crystal; symmetry; case; experimental value; theory; remark; result
Mo₂Nb₂Se₅Te₃; Pm; neutral selenium-site vacancy (site 5 of 5), supercell size: 24 atoms; -; DFT-PBE; doubtful: the average over energy may be far from the value at the Fermi level itself, and can even change the other way; density of states N(E) averaged over approximately EF ± 0.4 eV 0.324 states/eV per atom
Mo3ReSe8; Pmm2; Bi substituting for Mo (site 1 of 3), 1 in 6; -; vdW-DF-cx; -; density of states N(E) averaged over approximately EF ± 0.4 eV 0.508 states/eV per atom
BiSbTe₃; -; neutral tellurium-site vacancy (next to 2 Bi and 1 Sb) in a sheet, supercell size: 20 atoms; -; DFT-HSE06; doubtful; VBM depth below vacuum 4.97 eV
elpasolite-type InAgCs₂F₆; -; (1 1 0) face, 9.6 Å thick film; -; DFT (LDA); -; electron affinity 4.42 eV
ordered Mg₀.₅Cd₀.₅Cl₂; -; neutral magnesium-site vacancy in a sheet, pure-element reservoirs, 24-atom supercell; -; MACE-MPA-0 (machine-learned potential); -; formation energy 6.51 eV
sphalerite-type CdSe; -; -; "CdSe (F-43m): Young's modulus = 53 GPa (film, on GaSb (211)B substrate, nanoindentation); CdSe (P63mc): shear modulus = 15.29 GPa (polycrystal, 295 K, from pulse-echo speeds of sound), Poisson's ratio = 0.37"; DFT-PBEsol; -; "shear modulus (VRH average) 15.32 GPa; Young's modulus (Voigt–Reuss–Hill average) 41.84 GPa; elastic modulus C11 63.52 GPa; elastic modulus C12 46.17 GPa; elastic modulus C44 22.41 GPa; νH 0.366"
ordered Na₀.₇₅Li₀.₂₅I; R3̄m; -; -; DFT-PBE; -; average volume per atom 32.9 Å3/atom
ordered Sn₀.₂Si₀.₈C; P3m1; nitrogen replacing carbon (site 3 of 5), substituted fraction x = 1/15; -; HSEsol; -; "calculated largest eigenvalue gap in the neighborhood of the Fermi level 1.030 eV; calculated energy gap between occupied and unoccupied states 0.000 eV"
strontium cobalt arsenide SrCo₂As₂; I4/mmm; (1 0 1) face, 7.5 Å thick film; -; RPBE; -; work function 3.86 eV
SiO2; Cc; (010) surface, 8.7 Å film; SiO2 (amorphous): mean surface energy = 0.259 J/m² (296 K, surface in air, HF solution calorimetry); Tersoff (force field); -; γ_surf 1.64 J m-2
BiGaO3; C2/m; (001) surface, 20.7 Å film; -; MACE-MPA-0+D3(BJ) (machine-learned potential); -; γ_surf 0.70 J m-2
niobium arsenide NbAs; I4₁md; (1 1 0) face, 6.1 Å thick film; -; DFT (LDA); doubtful: it includes the strain energy of another functional's geometry; γ_surf 2.28 J m-2
cubic perovskite PbSnO3; Pm-3m; -; PbSnO3 (Fd-3m): volume = 15.39 Å³/atom (diffraction); DFT-PBEsol; -; average volume per atom 13.5 Å3/atom
ordered InSe₀.₅S₀.₅; P3̄m1; 2D sheet, 2L; -; SevenNet-0+D3(BJ) (machine-learned potential); -; cleavage energy 0.32 J m-2
TiSSe; P3m1; 2D sheet, 1-layer; -; PBE+D3(BJ); -; E_f -1.16 eV/atom
Sc2Ge2S5; P-3m1; sheet, 2 layers; -; r2SCAN+rVV10; -; electron affinity 5.02 eV
Li₄S₃O; P3m1; -; -; DFT-PBEsol; -; E_f -1.06 eV/atom
NbWSi4; Cmmm; (100) surface, 6.8 Å film; -; DFT-r2SCAN; doubtful: it includes the strain energy of another functional's geometry; γ_surf 2.26 J m-2
hexagonal close-packed Ti; -; (0001) face, 9.2 Å thick film; work function = 4.45 eV ((0001) face); DFT-PBE; -; work function 4.40 eV
vanadium boride V₃B₄; Immm; (1 0 0) face, 7.4 Å thick film; -; DFT-PBE; doubtful: it includes the strain energy of another functional's geometry; γ_surf 3.80 J m-2
SnHfS₃Se; -; 2D sheet; -; DFT-r2SCAN; -; calculated E_gap 0.30 eV
ordered AlTe₀.₅Se₀.₅; -; bismuth replacing selenium in a sheet, substituted fraction x = 1/12; -; DFT (LDA); -; "total spin magnetic moment of the cell 1 μ_B; maximum spin magnetic moment on a single atom 0.263 μ_B"
Mn₂NF; R3̄m; chlorine replacing fluorine, substituted fraction x = 1/7; -; DFT-PBE; not the ground state; substitution energy 1.26 eV
TiAl; C2/m; Mg substituting for Ti, 1 in 18; -; DFT-r2SCAN; -; "unit-cell parameter a 10.12 Å; lattice parameter b 2.957 Å; unit-cell parameter c 4.757 Å; ⟨dNN⟩ (dopant site, 12-fold coordination) 2.880 Å; ΔV_atom/V_atom 0.654 %"